Calculated properties

- Ta2As4O15 (P21): r²SCAN self-trapped hole level depth 2.85 eV, STH binding energy 1.244 eV
- AlZr2Si2 (Immm, No. 71), (110)-oriented surface: r²SCAN work function Φ 4.38 eV
- GaTa3C (Cmcm, No. 63), (010)-oriented surface: r²SCAN r2SCAN-calculated energy of nondissociative adsorption of H2O -0.75 eV
- Ti3Zr12Ba16GeO48 (Fm-3m, No. 225): r²SCANh ΔE_f -3.50 eV/atom
- ordered CuIn0.5Al0.5Se2 (I-4, No. 82): r²SCAN+rVV10 ΔE_f -0.63 eV/atom
- Ba3Al3N5 (P-1): a fit to the RPA's screening (on r²SCAN's bands) range-separation parameter of the model dielectric function 1.32 Å⁻¹
- petedunnite (CaZnSi2O6) (C2/c): r²SCAN+U, scaled to measurement Mn²⁺ emission energy (r2SCAN+U) 1.83 eV
- dehydroxylated pyrophyllite (Al2Si4O11): r²SCAN+rVV10 net magnetization 0.00 Bohr magnetons per atom
- WCa35N12Te18 (P1, No. 1): r²SCANh net magnetization 0.00 Bohr magnetons per atom
- CuTi2Si2 (C2/m, No. 12): r²SCAN Wulff shape elongation 1.02, degree of flatness of the equilibrium particle shape 1.06, area fraction of the dominant facet family in the Wulff shape 18.1 %, weighted surface energy of the Wulff shape 1.93 J/m², nanoparticle formation energy (size 5 nm) -0.413 eV/atom, Wulff crystal sphericity 0.95
- BiErTe3 (R3m, No. 160): r²SCAN+rVV10 (remark: 4f moments left out) net magnetization 0.00 Bohr magnetons per atom
- rock-salt LuS, (100)-oriented surface: r²SCAN+rVV10 E_surf 0.85 J/m²
- Nb2TbN4 (Cmcm, No. 63), (130)-oriented surface: r²SCAN work function Φ 2.71 eV
- BiSnCdSb (R3m, No. 160), (0001)-oriented surface: RPBE E_surf 0.12 J/m²
- HfZr4N6 (C2/m): the RPA on the rivals' mixture (on r²SCAN's orbitals) energy relative to the competing phase assemblage in the random-phase approximation 36 meV per atom
- Ni2MnGa (I4/mmm): r²SCAN cell volume per atom 12.0 Å^3/atom
- YMg4Pd (Pmma), interstitial H: r²SCAN E_b of one added H atom 0.56 eV, relaxation volume of one H interstitial -0.4 Å3, total magnetic moment of the cell with one extra H atom relative to the pristine cell 0.00 μB
- P2O5 (Fdd2, No. 43), no spin: r²SCAN cell volume per atom 12.7 Å^3/atom [lab value: P2O5 (Fdd2): volume = 12.45 Å³/atom (diffraction)]
- c-TiS2: r²SCAN ΔE_f -1.48 eV/atom [lab value: TiS2 (P-3m1): formation enthalpy = -407.1 kJ/mol (298 K)]
- Ga2Mg2Se3S2 (P-3m1, No. 164): DD-r²SCANH with spin-orbit coupling DD-r2SCANH minimum direct gap minus fundamental gap 0.00 eV
- Zn3AuGaS5 (P1), (03-1) surface: band alignment in G0W0 (on r²SCAN's bands) (remark: a learned potential puts a cut that couldn't be used 0.08 J/m² lower) G₀W₀ ionisation potential (IP) 6.79 eV, EA (G0W0, most stable surface) 4.15 eV
- zircon-type VBiO4, start: r²SCAN: GW (G0W0@r²SCAN) computed VBM–CBM gap 4.15 eV
- NpPd8 (I4/mmm), (301) surface: r²SCAN (remark: on (301), with the saddle 0.62 eV below the gas) r²SCAN barrier height E_b for dissociative chemisorption of gaseous H2S 0.00 eV
- BiLi3Br6 (C2, No. 5): the study of doping limits (r²SCAN+rVV10, against HSE06's band edges) CBM energy minus n-type Fermi-level pinning energy 1.99 eV
- Y(CO3)F (P-62c): HSE computed minimum direct band gap 6.70 eV, computed E_gap with SO coupling 6.68 eV, calculated density 4.43 g/cc, energy relative to competing phases 3 meV per atom
- BaAgIn2Sn (I4mm): r²SCAN ΔE_f -0.50 eV/atom
- AgTcSc2 (P4/mmm, No. 123): r²SCAN+rVV10 ΔE_f -0.30 eV/atom
- PrGeBi (Cmcm, No. 63), (111)-oriented surface: r²SCAN+rVV10 E_surf 0.88 J/m²
- cubic ZrBaO3 (Pm-3m, No. 221): HSE HSE06 bulk modulus 165 GPa, shear modulus (HSE06) 102 GPa, HSE06 Young's modulus 253 GPa [lab value: shear modulus = 103 GPa, Young's modulus = 243 GPa]
- orthorhombic V2Mn3O8, (131)-oriented surface: r²SCAN+U+rVV10 E_surf 0.96 J/m²
- BeCdS2 (Pna21, No. 33): a search for surface states (r²SCAN) (remark: may differ on a face or cut of like energy) computed surface E_g with a semi-local functional 3.05 eV
- InZn3Ni6 (P21/m, No. 11): GGA-PBEsol ΔE_f -0.18 eV/atom